r²SCAN+rVV10 gives the (10-14) surface of Y2C electride in R-3m a work function of 2.84 eV. Measurements on Y2C (R-3m) find a work function of 2.9 eV (polycrystal, photoelectron spectroscopy).
r²SCAN predicts that the (11-20) surface of Mn2Ni3Ga in P63/mmc has a work function of 4.04 eV.
r²SCAN predicts that the (001) SmRu<sub>2</sub>Si<sub>2</sub> surface in I4/mmm, No. 139 has a work function of 2.29 eV.
r²SCAN gives the (10-12) Co<sub>2</sub>RuAl<sub>3</sub> surface in P-3m1, No. 164 (treated as non-magnetic) a work function of 4.81 eV.
r²SCAN+rVV10 gives the (10-11) Zr<sub>2</sub>Be<sub>17</sub> surface in R-3m, No. 166 a work function of 4.47 eV.
r²SCAN gives the (0001) Ti<sub>3</sub>Ga<sub>2</sub>N<sub>2</sub> surface in P6<sub>3</sub>/mmc, No. 194 a work function of 4.28 eV.
r²SCAN+rVV10 predicts that the (0001) CsLa<sub>2</sub>YTe<sub>4</sub> surface in R-3m, No. 166 has a work function of 1.53 eV.
r²SCAN gives the (100) HfNi<sub>3</sub> surface in I4/mmm, No. 139 (treated as non-magnetic) a work function of 4.26 eV.
r²SCAN predicts that the (3-2-12) Ti<sub>6</sub>N<sub>7</sub> surface in R-3, No. 148 has a work function of 3.37 eV.
r²SCAN gives the (211) Ta<sub>6</sub>NiRh surface in Pm-3, No. 200 (treated as non-magnetic) a work function of 4.04 eV.
r²SCAN gives the (11-20) surface of NiAlSi in P3m1 (no spin) a work function of 4.80 eV.
r²SCAN gives the (10-17) RhZr<sub>2</sub>N<sub>2</sub>Se<sub>2</sub> surface in R-3m, No. 166 a work function of 4.70 eV.
r²SCAN predicts that the (10-1) LuTa<sub>5</sub>C<sub>6</sub> surface in C2/m, No. 12 has a work function of 3.29 eV.
r²SCAN gives the (20-21) ordered Hf<sub>0.5</sub>Zr<sub>1.5</sub>N surface in P-3m1, No. 164 a work function of 3.47 eV.
r²SCAN gives the (100) surface of CoSi4 in I4/mmm (no spin) a work function of 4.74 eV.
r²SCAN predicts that the (121) La<sub>2</sub>Pt<sub>5</sub>Bi<sub>3</sub> surface in Ibam, No. 72 has a work function of 3.13 eV.